| Compound | Symmetry | Case | Method | Remark | Volume per atom [A^3/atom] | measured |
|---|---|---|---|---|---|---|
| Pb3Sn3SSe5 | P3m1 | - | PET-OMat-S (machine-learned potential) | - | 28 | - |
| NbAl5 | R32, rhombohedral | - | MACE-MPA-0 (machine-learned potential) | - | 16 | - |
| TaTi3Si4C8 | R3m | at 8 GPa | PET-OMAD-S (machine-learned potential) | - | 11 | - |
| FrAg2CuS2 | C2/m, monoclinic | - | HSE06 | - | 33 | - |
| PuSn3 | Pm-3m, cubic | - | r²SCAN | not the ground state | 26 | volume 24.81 Å³/atom (diffraction) |
| V2FePtNi4Pd4 | P1, triclinic | - | HSE06 | doubtful: the cell isn't fully relaxed | 14 | - |
| NaHCl2 | Pnnm, orthorhombic | - | HSE06 | - | 21 | - |
| chalcostibite copper antimony disulfide | - | - | CHGNet 0.3.0+D3(BJ) (machine-learned potential) | doubtful: it relaxed to a cell whose proportions differ from the given one's by over 8% | 20 | volume 20.70 Å³/atom (diffraction) |
| TiSi3NbC5 | P3m1 | -1% uniaxial strain along [0001] | CHGNet 0.3.0 (machine-learned potential) | - | 12 | - |
| LaRu2FeO6 | R3, rhombohedral | -1.2% biaxial strain in the (0001) plane | SevenNet-l3i5 (machine-learned potential) | - | 12 | - |
| Ba2SrTi3O9 | Amm2, orthorhombic | -4.5% biaxial strain in the (010) plane | MACE-MPA-0 (machine-learned potential) | - | 12 | - |
| MoInO4 | P-3m1, trigonal | - | PBEsol | - | 18 | - |
| Cs2RhF6 | P-3m1, trigonal | - | r²SCAN | - | 19 | - |
| C8H19AlCl2N2 | P2_1, monoclinic | - | LDA | - | 9 | volume 9.81 Å³/atom (100 K, diffraction) |
| Hf4Si2CN | P-3m1, trigonal | - | r²SCAN | - | 15 | - |
| C4H5N3O5 | P-1, triclinic | -0.75% biaxial strain in the (001) plane | HSE06+D3 | - | 10 | unstrained C4H5N3O5 (P-1): volume 9.84 Å³/atom (170 K, diffraction) |
| Sr2RuZnO6 | I4/m | - | HISS | - | 12 | - |
| LiZnSeH | R-3m | - | r²SCAN | - | 16 | - |
| V5Ru4Ni | P4/mmm, tetragonal | - | r²SCAN | - | 13 | - |
| FeAgCu2 | I-4m2, tetragonal | - | r²SCAN | - | 13 | - |
| SrCaIr2O6 | C2/m, monoclinic | - | r²SCAN | - | 12 | - |
| paraelectric barium aluminate | - | - | r²SCAN | - | 15 | volume 14.88 Å³/atom (diffraction) |
| Gd2Co2B3C | P1, triclinic | at 3 GPa | PBEsol | - | 13 | - |
| MgPb4SSe4 | I4/m, tetragonal | - | PET-MAD-S 1.6 (machine-learned potential) | - | 27 | - |
| Pd2Pt6Zr | Imm2, orthorhombic | - | HSE06 | - | 15 | - |
| SmIr3B | Pm-3m, cubic | +0.75% biaxial strain in the (001) plane | PET-OMat-S (machine-learned potential) | - | 16 | - |
| HfTi3C2N2 | Pmmm, orthorhombic | +1% biaxial strain in the (001) plane | r²SCAN | - | 11 | - |
| Sr2PdLi | P4/mmm | - | r²SCAN | - | 31 | - |
| selenium | C2/m, monoclinic | - | HSE06+D3(BJ) | - | 25 | Se (P21/c): volume 29.81 Å³/atom (299 K, diffraction) |
| HgBe4SSe4 | R3m, rhombohedral | - | TPSS | - | 19 | - |
| W2MoCo3 | Pmm2 | +2.4% biaxial strain in the (010) plane | PET-OMat-S (machine-learned potential) | - | 13 | - |
| ordered Mg0.5Hg0.5O | Pmmn, orthorhombic | - | BEEF-vdW | - | 13 | - |